Li17Ag3Sn6 (P31m): calculated and measured properties

Volume: calculated: r2SCAN 18.33 Å³/atom; r2SCAN+rVV10 18.07 Å³/atom | measured: 18.43 Å³/atom (223 K, diffraction)